With LDA, we obtain for AgCuO<sub>2</sub> in Pmmm a volume of 12 Å³ per atom. Measurements on AgCuO2 (R-3m) find a volume of 12.39 Å³/atom (diffraction).
Calculations on Al<sub>2</sub>CrGa<sub>2</sub> in Fmmm with r2SCAN yield a volume of 18 Å³ per atom.
Calculations on Ru5Ge in P2/m (+1% uniaxial strain along [010]) with r²SCAN+SOC yield a volume of 14 Å³ per atom.
Calculations on As<sub>2</sub>Ga<sub>3</sub>N in I-4m2 with r2SCAN yield a volume of 18 Å³ per atom.
With r²SCAN+D3(BJ), we obtain for AuO<sub>2</sub>Y<sub>2</sub> in I4/mmm a volume of 18 Å³ per atom.
Calculations on Al<sub>3</sub>Y<sub>2</sub>Zn in P6<sub>3</sub>/mmc with r²SCAN+D3(BJ)-ATM+SOC yield a volume of 20 Å³ per atom.
Calculations on Mo<sub>2</sub>V<sub>3</sub> in R-3m with PET-OMat-S (machine-learned potential) yield a volume of 14 Å³ per atom.
With HSE06, we obtain for BiPSiZn in I2<sub>1</sub>2<sub>1</sub>2<sub>1</sub> a volume of 24 Å³ per atom.
Calculations on ordered Mg<sub>0.2</sub>Hg<sub>0.6</sub>Zn<sub>0.2</sub>Te in R3m with HISS yield a volume of 33 Å³ per atom.
Calculations on In<sub>2</sub>O<sub>6</sub>SiZn in R-3 with r2SCAN yield a volume of 10 Å³ per atom.
With r2SCAN, we obtain for FeGaGe in P4/nmm a volume of 14 Å³ per atom.
With PBEsol, we obtain for BaSr3Ti4O12 in P4/mmm a volume of 12 Å³ per atom.
Calculations on NaRhS<sub>2</sub> in P-3m1 (+1% uniaxial strain along [11-20]) with PBEsol yield a volume of 18 Å³ per atom.
Calculations on CsCuO<sub>2</sub> in Cmcm with PET-OMAD-S (machine-learned potential) yield a volume of 21 Å³ per atom. In experiments on it, the volume is 21.59 Å³/atom (diffraction).
With r2SCAN, we obtain for CsS<sub>2</sub>Sc in P-3m1 a volume of 26 Å³ per atom.
With r²SCAN+rVV10, we obtain for tetradymite-type Bi<sub>2</sub>Se<sub>2</sub>Te (at 6 GPa) a volume of 28 Å³ per atom. Experiment gives Bi2Se2Te (R-3m) at ambient pressure a volume of 29.43 Å³/atom (diffraction).
With WC, we obtain for CLa<sub>2</sub> in P4/mmm a volume of 25 Å³ per atom.
Calculations on Sc<sub>2</sub>Si<sub>2</sub>Zn in P4/mbm with PBEsol yield a volume of 17 Å³ per atom.
Calculations on Cu<sub>2</sub>FePd<sub>3</sub> in P4/mmm with LDA yield a volume of 13 Å³ per atom.
Calculations on ordered Sn<sub>0.5</sub>Ge<sub>0.5</sub>O<sub>2</sub> in I-4m2 (+1% biaxial strain in the (001) plane) with PET-OMAD-S (machine-learned potential) yield a volume of 12 Å³ per atom.
With r²SCAN+rVV10, we obtain for CdI<sub>6</sub>Pb<sub>2</sub> in P-31m (at 6 GPa) a volume of 33 Å³ per atom.
Calculations on MgZn3Se3Te in Pmm2 with PET-OMAD-S (machine-learned potential) yield a volume of 25 Å³ per atom.
Calculations on LaRu2Si2B in P4/mmm with HSE06 yield a volume of 15 Å³ per atom.
Calculations on ScZn2 in P6/mmm (-2% biaxial strain in the (0001) plane) with HSE06 yield a volume of 17 Å³ per atom.
Calculations on LaTiRh2Zn in I-4m2 with SevenNet-l3i5 (machine-learned potential) yield a volume of 19 Å³ per atom.
With r2SCAN, we obtain for KP<sub>3</sub> in I4/mcm a volume of 31 Å³ per atom.
Calculations on GaMg in Pm-3m with HSE06 yield a volume of 19 Å³ per atom. Experimentally, GaMg (I41/a) has a volume of 19.16 Å³/atom (diffraction).
Calculations on InNTi<sub>2</sub> in R3m with MACE-MPA-0 (machine-learned potential) yield a volume of 15 Å³ per atom.
Calculations on Mg4ZnS5 in R3m with LDA yield a volume of 22 Å³ per atom.
Calculations on C<sub>3</sub>HfTaV in Imm2 with LDA yield a volume of 10 Å³ per atom.
With LDA, we obtain for AgPd<sub>2</sub>Pt in P4/mmm a volume of 15 Å³ per atom.
With r2SCAN, we obtain for B8 MgTe (+0.5% biaxial strain in the (0001) plane) a volume of 27 Å³ per atom. In experiments on unstrained MgTe (P63mc), the volume is 32.42 Å³/atom (diffraction).